rhombohedral La₂TeBr₂ (R3̄m) | r2SCAN+rVV10 | volume per atom 34.3 A^3/atom
rhombohedral Pd₄Lu₃ (R3̄) | DFT (r2SCAN) | volume per atom 19.3 A^3/atom
monoclinic Al(OH)₂Cl·2H₂O (C2/c) | r2SCAN+rVV10 | volume per atom 10.1 A^3/atom [lab value: volume = 10.30 Å³/atom (296 K, diffraction)]
gamma-CuI (F-43m) | r2SCAN+rVV10 | volume per atom 26.7 A^3/atom [lab value: volume = 29.08 Å³/atom (diffraction)]